DFT results

Cd₃HgZn₂Se₆ [Cm] by GGA-PBEsol → electron band mass 0.04 mₑ
HfV3 [Fm-3m] by OFR2 → ΔH_f 0.18 eV atom⁻¹
AlFeO3 [Amm2] by mBEEF (remark: not the ground state; doubtful) → ΔH_f -2.34 eV atom⁻¹
Sr₂Ga₂Si₂PN₅ [P1] by r2SCAN meta-GGA → density 4.606 g/cm3, mean nearest-neighbour distance 1.946 Å, a 5.504 Å, length of lattice vector b 5.720 Å, c-axis lattice parameter 6.089 Å, average first-shell bond length around the Ga site 1.971 Å
SnZnS₂ [P3m1] by HSE06 hybrid DFT → lowest zone-center optical phonon frequency (negative if imaginary) 54.07 cm^-1
Pb4SnSTe4 [R-3m], -1% biaxial strain in the (10-10) plane by HSE06 hybrid DFT → computed E_g (direct) 0.750 eV, ΔE vs. the undeformed cell 1.595 meV per atom, half-trace of the in-plane stress tensor (compression negative) -0.787 GPa
Ba₅Mg [P-62m] by r2SCAN meta-GGA → ρλ along the c-axis 46.93 10⁻¹⁶ Ω m²
AgInGeS₄ [I-4] by GGA-PBEsol (remark: doubtful) → m_h* (harmonic average over directions) 1.017 mₑ
CuAu-type CuInS₂, -1% biaxial strain in the (001) plane by BEEF-vdW (remark: without LO-TO splitting) → highest Γ-point phonon frequency 285 cm^-1 [measured: unstrained CuInS2 (I-42d): highest zone-centre phonon 328 cm⁻¹ (infrared spectroscopy)]
MoIr [P4/mmm] by GGA-PBEsol → ΔH_f -0.30 eV atom⁻¹
Sn₃Ge₂CPb₂ [R3m] by GGA-PBEsol → elastic stiffness c33 86.72 GPa, elastic stiffness c44 17.51 GPa, largest normal-mode wavenumber at the simulation cell's Brillouin-zone center 591.4 cm^-1, Poisson's ratio (Hill) 0.309, longitudinal acoustic velocity (polycrystalline average) 3.234 km/s, transverse sound velocity v_t of the polycrystalline aggregate 1.699 km/s
LiNbO3-type MgSnO₃ by TM → computed E_g (direct) 2.653 eV
PdNiGe [P4/nmm], +1.5% biaxial strain in the (110) plane, other dimensions held by r2SCAN meta-GGA → mean density of states in a window of roughly ±0.2 eV centred on E_F 0.174 states/eV per atom, ΔE vs. the undeformed cell 7.594 meV per atom, half-trace of the in-plane stress tensor (compression negative) 5.730 GPa
BaCa₂SiO₅ [P-42m] by HSE06 hybrid DFT (remark: doubtful: it includes the strain energy of another functional's geometry) → E_mix (ref. Ba₃SiO₅ and Ca₃SiO₅, both P-43m) 65.47 meV per atom
Sr₂LaTaO₆ [C2/m] by SevenNet-0 (machine-learned potential) (remark: without LO-TO splitting) → highest Γ-point phonon frequency 739 cm^-1
Zr2SSe2Te [Cm], -1.5% uniaxial strain along [010], other dimensions held by rVV10 → mean density of states in a window of roughly ±0.2 eV centred on E_F 0.131 states/eV per atom, ΔE vs. the undeformed cell 1.813 meV per atom, stress along the uniaxial loading direction (positive for tension) -1.366 GPa
Y₂Zr₃Zn₂ [R3m] by HISS → computed E_gap 0.00 eV
Cu₆InSb [P-6m2] by GGA-PBEsol → atomic volume 13.9 Å³/atom
PtAu₅ [C2/m], at 8 GPa by GGA-PBEsol → mean density of states in a window of roughly ±0.2 eV centred on E_F 0.346 states/eV per atom
Ge₂Bi₂Se₅ [R3m] by rVV10 → a 4.110 Å, c-axis lattice parameter 51.77 Å, density 6.303 g/cm3, mean nearest-neighbour distance 2.826 Å
Cd₃In₂GaP₃Se₃ [Cm], +1.6% biaxial strain in the (010) plane by GGA-PBEsol (remark: without LO-TO splitting) → highest Γ-point phonon frequency 337 cm^-1
HfPd₂Zn [P6₃/mmc] by PET-MAD-S 1.6 (machine-learned potential) (remark: without LO-TO splitting) → highest Γ-point phonon frequency 228 cm^-1
RhPt₂Zn [Cmmm] by PBEsol+DMFT → maximum long-time d-shell magnetic moment in the paramagnetic phase 0.129 Bohr magnetons, largest instantaneous d-electron local moment 1.243 Bohr magnetons, quasiparticle mass enhancement factor m*/m_b 1.103
Nb₃VMo₄ [P4/mmm] by r2SCAN meta-GGA → atomic volume 16.1 Å³/atom